DFT results

We ran DFT-r2SCAN on ScAlPAs [R3m] (-0.5% biaxial strain in the (11-20) plane) and found that its lowest optical phonon at the zone centre (negative if imaginary) is 33.30 cm⁻¹, its mean electronic relative permittivity is 8.127 and its long-wavelength refractive index (mean over directions) is 2.851.

When RbAgSnCl6 [#149] (same cell size and shape as CsAgSnCl6) is calculated with DFT-HSE06, the calculated band gap is 3.4 eV.

We ran PET-OMat-S (machine-learned potential) on SrHfAu2Ga2 [#187] and found that its volume is 22 Å³ per atom.

We ran Stillinger-Weber (force field) on Hg6S2Te3Se [#1] and found that its shear modulus (Hill average) is 16.61 GPa, its Young's modulus (Hill average) is 44.86 GPa, its highest zone-centre vibration of the computed cell is 332.0 cm⁻¹, its energy of mixing from Hg3SSe2 and Hg3STe2 in the Cc structure is 3.036 meV/atom, its Poisson's ratio (Hill average) is 0.351 and its longitudinal speed of sound in a polycrystal is 2.989 km/s.

When Br [Fmmm] (at 2 GPa) is calculated with vdW-DF3-opt2 (remark: without LO-TO splitting), the highest zone-center phonon is 223 cm⁻¹. Experiment gives Br (Cmce) at ambient pressure a highest zone-centre phonon of 302 cm⁻¹ (Raman spectroscopy).

We ran DFT-r2SCAN on Mo3Ir [#10] and found that its volume is 15 Å³ per atom.

When CaTiSnO5 [#15] is calculated with DFT-r2SCAN, the formation energy is -2.7 eV per atom.

When FrAu3S2 [#164] is calculated with DFT-HSE06, the calculated smallest direct gap is 3.224 eV.

We ran DFT-PBEsol on AgCu2Pt [#40] and found that its density of states within about 0.2 eV of the Fermi level is 0.354 states/eV per atom, its shear modulus (Hill average) is 44.47 GPa, its Young's modulus (Hill average) is 123.1 GPa, its Poisson's ratio (Hill average) is 0.384, its longitudinal speed of sound in a polycrystal is 4.252 km/s and its transverse speed of sound in a polycrystal is 1.848 km/s.

When Hf3N4 (hafnium(IV) nitride) [#12] is calculated with DFT-r2SCAN, the bulk modulus is 215 GPa. In the lab, Hf3N4 (cubic Th3P4 type, I-43d) shows a bulk modulus of 250 GPa (approximate, preliminary, pressure derivative fixed at 4).

When LiSr2CuSb2 [#187] is calculated with PET-MAD-S 1.6 (machine-learned potential), the lowest optical phonon at the zone centre (negative if imaginary) is 71.47 cm⁻¹, the mean lattice thermal conductivity at 300 K is 2.944 W/(m K), the lattice thermal conductivity across the c axis at 300 K is 3.271 W/(m K), the lattice thermal conductivity along the c axis at 300 K is 2.290 W/(m K) and the mean lattice thermal conductivity at 300 K with a single isotope of each element is 2.994 W/(m K).

When Ba2IrZnN [#123] (uniaxial [110] strain of +2%, laterally clamped) is calculated with DFT-PBEsol, the density of states within about 0.2 eV of the Fermi level is 0.463 states/eV per atom, the energy relative to the unstrained cell is 2.073 meV/atom and the uniaxial stress, positive in tension is 1.302 GPa.

When KCdSbBr6 [#149] is calculated with PBEsol+D3(BJ), the volume is 32 Å³ per atom.

When GeZr3C3Sn [#38] is calculated with DFT-PBEsol, the volume is 19 Å³ per atom.

We ran DFT-r2SCAN on SnGeSiO6 [P312] (remark: doubtful) and found that its hole mass (harmonic mean over directions) is 2.989 m_e.

We ran rSCAN on Mg6La4CuAg [#42] (remark: doubtful: it includes the strain energy of another functional's geometry) and found that its formation energy is -0.1 eV per atom.